| Crystal | Symmetry | System | Method | Result | measured |
|---|---|---|---|---|---|
| MgHgSn2As3P | P1 | +2.25% biaxial strain in the (001) plane | r2SCAN meta-GGA | lowest optical-branch frequency at the BZ center (negative for an imaginary mode) 40.70 cm-1 | - |
| zircon-type BiVO4 | - | - | DFT (PBEsol) | lowest optical-branch frequency at the BZ center (negative for an imaginary mode) 70.10 cm-1; orientation-averaged phonon thermal conductivity at 300 K 2.356 W/m·K; lattice thermal conductivity κ⊥ (normal to c) at 300 K 2.004 W/m·K; κL,c(300 K) 3.058 W/m·K; isotropic average of the lattice thermal conductivity tensor at 300 K in the absence of isotopic disorder 2.357 W/m·K | BiVO4 (C2/c): thermal conductivity 1.74 W/(m K) (polycrystal, 96% dense, 295 K, laser flash diffusivity with DSC heat capacity) |
| RuPtO4 | No. 65 | at 6 GPa | DFT (PBEsol) | lowest optical-branch frequency at the BZ center (negative for an imaginary mode) 66.68 cm-1 | - |
| wurtzite ZnS | No. 186 | +2.25% shear strain between [0001] and [1-100] | SG4 | lowest optical-branch frequency at the BZ center (negative for an imaginary mode) 65.50 cm-1; ε∞ (isotropic average) 5.958; n∞ (orientational average) 2.441 | unstrained ZnS (phase not stated): electronic permittivity 5.14 (298 K), refractive index 2.356 (Ag-activated) |